First-principles data

formula; symmetry; case; experiment; method; remark; result
rocksalt TaC; -; +1.6% biaxial strain in the (110) plane, other dimensions held; unstrained TaC (rock salt, Fm-3m): electron–phonon coupling constant = 0.65 (powder, by McMillan's formula, specific heat and Tc with McMillan formula); DFT (PBEsol); -; "λ 0.874; electronic mean free path ℓ at 300 K 3.927 nm"
Ru2CuAl; No. 99; -; -; LDA (VWN); -; "near-Fermi-level density of states (DOS, window half-width ≈ 0.2 eV) 0.610 states/eV per atom; average vF 2.316 10⁵ m/s"
K2RbTlI4; No. 10; -; -; DFT (r2SCAN); -; atomic volume 45.9 Å³/atom
In2AlP2As; No. 156; -4.5% biaxial strain in the (0001) plane; -; DFT (r2SCAN); -; "a-axis lattice constant 3.937 Å; lattice parameter c 10.35 Å; mass density 4.705 g/cc; nearest-neighbor distance averaged over all atoms 2.428 Å; shortest center-to-vertex distance in the In coordination polyhedron 2.483 Å; longest In bond length in the first coordination shell 2.624 Å"
CdTl4P4S; R3m; at 0.5 GPa; -; DFT (r2SCAN); -; atomic volume 27.0 Å³/atom
YCuNiP2; No. 119; -; -; PET-OMat-S (machine-learned potential); doubtful: the cell is unstable against strain in DFT; bulk modulus B 122 GPa
TaVMoCu; No. 216; -; -; DFT (PBEsol); -; frequency of the lowest Γ-point optical mode (negative values denote imaginary frequencies) 150.8 cm-1
NbSe; No. 194; -; -; hybrid DFT (HSE06); -; atomic volume 17.4 Å³/atom